[revPBE0] triclinic ZrSn3SSe7 (P1), neutral S-on-Se antisite (S_{Se}) (site 1 of 7), 24-atom cell (remark: doubtful): computed maximum gap around the Fermi energy = 1.224 eV, computed energy separation between the highest filled and lowest empty states = 1.224 eV
[r2SCAN] rhombohedral GeSi13 (R3), neutral Cu interstitial (Cu_{i}), 28-atom cell: computed maximum gap around the Fermi energy = 0.569 eV, computed energy separation between the highest filled and lowest empty states = 0.000 eV
[HISS] CoC6N6H3 (P-31m): computed maximum gap around the Fermi energy = 7.762 eV, computed energy separation between the highest filled and lowest empty states = 7.762 eV
[HSE06] monoclinic In3Al5N8 (Cm), Sc on the In site (Sc_{In}) (site 3 of 3), 1 in 9: computed maximum gap around the Fermi energy = 3.103 eV, computed energy separation between the highest filled and lowest empty states = 3.103 eV
[HSE06] trigonal K2PtC6N6 (P-31m), B on the C site (B_{C}), 1 in 18: computed maximum gap around the Fermi energy = 3.806 eV, computed energy separation between the highest filled and lowest empty states = 2.722 eV, total magnetic moment per cell = 1 Bohr magnetons, maximum spin magnetic moment on a single atom = 0.519 Bohr magnetons
[HSE06] InAl3As2Sb2 (Cmm2), Si substituting for As, 12.5% Si: computed maximum gap around the Fermi energy = 1.097 eV, computed energy separation between the highest filled and lowest empty states = 0.000 eV
[PBEsol+SOC] α-As2Te3 (C2/m): computed maximum gap around the Fermi energy = 0.331 eV, computed energy separation between the highest filled and lowest empty states = 0.331 eV [lab value: band gap 1.0 eV (298 K)]
[HSE06] tetragonal SrHfO3 (I4/mcm), Cu substituting for Hf, 1 in 6 (remark: doubtful: a hybrid seldom loses a moment, so this one has probably kept a false state from its start): computed maximum gap around the Fermi energy = 4.054 eV, computed energy separation between the highest filled and lowest empty states = 0.000 eV, total magnetic moment per cell = 0.000 Bohr magnetons, maximum spin magnetic moment on a single atom = 0.000 Bohr magnetons [lab value: undoped SrHfO3 (cubic perovskite, Pm-3m): band gap 6.1 eV]
[rev-vdW-DF2] fergusonite LuNbO4 (C2/c), Mn substituting for Nb, 1 in 4: computed maximum gap around the Fermi energy = 1.143 eV, computed energy separation between the highest filled and lowest empty states = 1.143 eV
[HSE06] Rb2Mn3Se4 (Ibam) (remark: not the ground state): computed maximum gap around the Fermi energy = 2.340 eV, computed energy separation between the highest filled and lowest empty states = 2.340 eV, maximum spin magnetic moment on a single atom = 4.505 Bohr magnetons
[r2SCAN] rhombohedral Cd2STe (R3m), neutral S vacancy (V_{S}) (site 3 of 4), 48-atom cell: computed maximum gap around the Fermi energy = 0.338 eV, computed energy separation between the highest filled and lowest empty states = 0.338 eV
[PBEsol] delafossite CuGaO2 (R-3m), Te on the Cu site (Te_{Cu}), 14.3% Te: computed maximum gap around the Fermi energy = 0.207 eV, computed energy separation between the highest filled and lowest empty states = 0.000 eV [lab value: undoped CuGaO2 (R-3m): band gap 2.55 eV (powder, optical absorption)]
[HSE06] rhombohedral Li2CaMgCl6 (R3), Cu on the Ca site (Cu_{Ca}), 1 in 4: computed maximum gap around the Fermi energy = 4.237 eV, computed energy separation between the highest filled and lowest empty states = 2.073 eV, total magnetic moment per cell = 1 Bohr magnetons, maximum spin magnetic moment on a single atom = 0.676 Bohr magnetons
[PBEsol+D3(BJ)] LiF (I4/mmm), neutral Li vacancy, under -1.6% of biaxial strain in the (001) plane, 32-atom cell: computed maximum gap around the Fermi energy = 9.223 eV, computed energy separation between the highest filled and lowest empty states = 0.000 eV [lab value: undoped LiF (Fm-3m): band gap 13.6 eV (direct, at zone centre)]
[r2SCAN] cubic Ra2FeTaO6 (Fm-3m) (remark: not the ground state): computed maximum gap around the Fermi energy = 1.248 eV, computed energy separation between the highest filled and lowest empty states = 1.248 eV
[HSE06] tetragonal AlZrTaO6 (P42nm), neutral O vacancy (V_{O}) (site 3 of 3), 36-atom cell (remark: doubtful: this method may have relaxed the cell to another structure than the given one): computed maximum gap around the Fermi energy = 2.233 eV, computed energy separation between the highest filled and lowest empty states = 1.876 eV